Computed values

Crystal  Space group  System  Method  Remark  Result  experiment
Al1 Sb1(010) surface  Cm, #8  -  r2SCAN+rVV10  -  surface energy γ 0.69 J/m^2  -
ordered Sn0.3Ge0.5Si0.2O2  P2, #3  -  MPB, on r2SCAN with the gap of HSE06  -  short-wavelength limit of anomalous group-velocity dispersion in a waveguide 545 nm  -
Pb4Lu2O7  P21  -  an independent-particle absorption spectrum (r2SCAN, shifted to HSE06's gap)  -  calculated energy of the absorption threshold above the fundamental gap 0.06 eV; optical anisotropy Δn (589 nm) 0.040; index of refraction n for 589 nm light 2.34  -
Mg4Nb2O9  P-3c1  -  HSE  -  E_f -2.84 eV per atom  formation enthalpy -4424 kJ/mol (powder, DSC heat of reaction of MgO with Nb2O5)
ZrSiTe  P4/nmm  -  r2SCAN+rVV10  -  B0 52 GPa  bulk modulus 40.9 GPa (single crystal, high-pressure single-crystal X-ray diffraction)
InNbO3  R-3  -  HSE06+D3  -  HSE06 maximum zone-center phonon frequency without the non-analytical term correction 784 cm-1; HSE06 Raman efficiency of the most intense line above 50 cm⁻¹ 8560.0 10⁻⁹ per cm and steradian; strongest-peak-to-total Raman area ratio A_peak/A_total (HSE06) 45 %; sum of HSE06 scattering efficiencies of all Raman peaks above 50 cm⁻¹ excluding longitudinal optical phonons 18840.7 10⁻⁹ per cm and steradian; position of the strongest Raman peak (HSE06) 66 cm-1  -
O4 Se1 Si1(010) surface  Pna2_1, #33  -  r2SCAN+rVV10  -  IP 7.85 eV  -
Co1 Ti4 V3  Im-3m, #229  -  r²SCAN  -  shear modulus G 49 GPa; Young's modulus E 128 GPa  -
orthorhombic MgGeN2  Pna21  -  HSE  -  calculated smallest direct gap 4.18 eV; theoretical density 4.43 g cm⁻³; decomposition energy (negative if stable) -249 meV per atom  density 4.41 g/cm³ (X-ray density, X-ray powder diffraction); MgGeN2 (Pna21): band gap 4.28 eV (film, optical transmittance)
Zn2AuGaTe4  I-42m  temperature: 300  Boltzmann equation in r2SCAN+rVV10  -  direction-averaged lattice contribution to the thermal conductivity at 300 K from Boltzmann transport theory at the r2SCAN level 1.60 W m⁻¹ K⁻¹; 300 K lattice thermal conductivity (LTC) in the lowest-κ direction from r2SCAN Boltzmann transport calculations 1.37 W m⁻¹ K⁻¹; r2SCAN Boltzmann-transport lattice thermal conductivity anisotropy (highest/lowest direction) at 300 K 1.25; mean relative phonon linewidth at 300 K (BTE, r2SCAN) 3.25 %; r2SCAN BTE coherent share of κ_lat at 300 K 5.66 %  -
TaSe2  P-6m2  -  r2SCAN, from the optical spectrum  -  plasma frequency of the conduction electrons 2.81 eV  TaSe2 (P63/mmc): plasma energy 0.746 eV (along c, from the spectral weight below 2,000 cm⁻¹, by infrared reflectivity, on a single crystal)
NiCo2(AsO4)2  P21/c  -  Boltzmann equation in the hybrid HSE06  without scattering by spins  highest-to-lowest directional ratio of lattice thermal conductivity κl at 300 K obtained by solving the BTE with HSE06 1.70; LTC in the most thermally resistive direction at 300 K from the phonon Boltzmann equation at the HSE06 level 3.10 W m⁻¹ K⁻¹; HSE06 lattice thermal conductivity κ_lat at 300 K, averaged over x, y and z 4.2 W m⁻¹ K⁻¹  -
Al1 O6 Sc1 Te1  P312, #149  -  HSE  -  calculated smallest direct gap 5.30 eV  -
orthorhombic Bi2SiO5  Cmc2_1, #36  -  r2SCAN+rVV10 with the gap of HSE06, with independent particles  -  thin-film extinction coefficient (k) at λ = 193 nm 1.24; index of refraction of the film at 193 nm 2.76  -
HfSeS  P3m1  -  HSE06 with spin-orbit coupling where it matters  -  conduction-band effective mass 0.59 mₑ  -
La2 O11 Ti4  R3c, #161  -  r²SCAN  -  theoretical density 5.58 g cm⁻³; decomposition energy (negative if stable) 71 meV per atom; E_coh per atom 6.87 eV per atom  -
ordered AgMg2.5Cd1.5Br9  P321, #150  temperature: 300  PET-OMAD, anharmonic (SCPH), static frequency at 300 K, on a structure that the potential relaxed and DFT didn't  -  static frequency of the lowest Γ-point optical phonon at 300 K from SCPH with a machine-learned potential 29 cm-1  -
rock-salt RaSe  Fm-3m, #225  -  r²SCAN  -  theoretical density 6.31 g cm⁻³; decomposition energy (negative if stable) -321 meV per atom; E_coh per atom 4.24 eV per atom  density 6.43 g/cm³
Sc4O3  Cmmm  spin-orbit: if heavy  isotropic Eliashberg theory in r2SCAN  -  Tc from the isotropic Eliashberg equations using r2SCAN with any SOC correction applied 8.4 K  -
Bi2 Mn1 O4  P2_1/c, #14  temperature: 300  Boltzmann equation in the hybrid HSE06  without scattering by spins  HSE06 lattice thermal conductivity κ_lat at 300 K, averaged over x, y and z 1.37 W m⁻¹ K⁻¹; LTC in the most thermally resistive direction at 300 K from the phonon Boltzmann equation at the HSE06 level 1.09 W m⁻¹ K⁻¹; highest-to-lowest directional ratio of lattice thermal conductivity κl at 300 K obtained by solving the BTE with HSE06 1.75  -
O2 Se1  Pna2_1, #33  -  HSE  -  calculated smallest direct gap 4.43 eV; calculated E_gap with SO coupling 4.22 eV  -
Ag1 Cd1 Rb1 Te2(105) surface  I-4m2, #119  -  r2SCAN+rVV10  -  surface energy γ 0.37 J/m^2  -
C3 Ti2 V1  P6_3/mmc, #194  spin-orbit: if heavy  linear response in r2SCAN  -  electron-phonon coupling strength from r²SCAN with any correction for spin-orbit interaction 1.22  -
Heusler Ru2TiAl  -  -  Meep, on r2SCAN  -  wire grid polariser extinction ratio (ER) at 365 nm 47.2 dB; transmittance of the wire-grid polarizer at 365 nm 59 %  -